First-principles data

Co3 Ni3 Ru2 Ta2 Ti2 [No. 8] by r2SCAN+rVV10 (remark: doubtful: it includes the strain energy of another functional's geometry) → energy relative to the R3m order -2.534 meV/atom
Cd1 Pb2 Sn1 Te4 [No. 160], pressurized to 2 GPa by r2SCAN → calculated band gap 0.24 eV
Ag1 Na2 Se4 V1 [No. 121] by rSCAN → calculated smallest direct gap 0.699 eV
As3 In5 P2 [No. 119], (110) in-plane biaxial strain of +1.6%, no out-of-plane cell relaxation by SOGGA11 → energy relative to the unstrained cell 4.773 meV/atom, mean in-plane stress, positive in tension 1.818 GPa
Al3 Ca2 Ga5 [No. 38] by LDA → density of states within about 0.2 eV of the Fermi level 0.238 states/eV per atom
Ge3 Mg4 Sr1 [No. 123] by HSE06 (remark: without LO-TO splitting) → highest zone-center phonon 314 cm⁻¹
Al5 S4 Se1 [No. 71] by PBEsol → lowest optical phonon at the zone centre (negative if imaginary) 92.35 cm⁻¹
Pd2AuTe6 [P-31m], P-31m order with 67% unlike pairs by HSE06 → calculated band gap 0.00 eV
PtAgBr6 [C2/m] by r2SCAN+rVV10 → calculated band gap 0.00 eV
Fe1 O6 Pb2 Ta1 [No. 25] by r2SCAN (remark: not the ground state) → lattice constant a 3.961 Å, lattice constant b 8.043 Å, lattice constant c 4.131 Å, density 9.427 g/cm³, mean distance to the nearest neighbour 2.023 Å, shortest distance from Pb to its first shell of neighbours 2.392 Å
Mo1 Pt2 [No. 71] by HSE06 → volume 14.9 Å³ per atom; vs experiment: volume 14.77 Å³/atom (diffraction)
C₃H₃N₇S₃ [No. 2], pressurized to 3 GPa by r2SCAN+rVV10 (remark: doubtful) → hole mass (harmonic mean over directions) 2.061 m_e